DFT results

formula	symmetry	system	theory	volume [Å³/atom]	measured
WAs	Cmcm, no. 63	biaxial ε∥ = -3%, (001) plane	r2SCAN meta-GGA	15.5	-
Ga₈Se₅S₃	P3m1, no. 156	external pressure of 2 GPa	MACE-MPA-0+D3(BJ) (machine-learned potential)	22.7	-
NCl	F4̄3m, no. 216	-	rev-vdW-DF2	17.2	-
Pb₃SrTa₂O₉	P3̄m1, no. 164	-	MS1	16.0	-
Mg₂TiO₄	Imma, no. 74	biaxial ε∥ = -1.6%, (010) plane	rigid-ion Morse (force field)	10.7	-
TiNi₅	Cmmm, no. 65	-	r2SCAN+rVV10	11.0	-
ZnAl₂S₂TeSe	P1, no. 1	-	HSE06 hybrid DFT	24.2	-
MgHf2Pt4Zn	R-3m	+2.4% uniaxial strain along [0001]	r2SCAN meta-GGA	16.7	-
RhCo₆Pt	P4/mmm, no. 123	biaxial ε∥ = -3%, (100) plane	DFT (PBEsol)	11.3	-
SrAu₂Al₂	P4/nmm, no. 129	-	HSE06 hybrid DFT	21.4	-
TiIr₂	Cmmm, no. 65	-	PET-MAD-S 1.6 (machine-learned potential)	14.5	-
purple plague (AuAl₂)	Fm3̄m, no. 225	uniaxially strained by +1% along [110]	DFT (PBEsol)	18.1	unstrained AuAl2 (Fm-3m): volume = 18.00 Å³/atom (diffraction)